Simulation summary

intermetallic CoPd3 (No. 194) by r2SCAN => magnetization 0.65 T, spin polarisation at the Fermi level -73 %; vs expt.: CoPd3 (alloy, Fm-3m): saturation moment per atom = 0.85 μB (magnetic induction)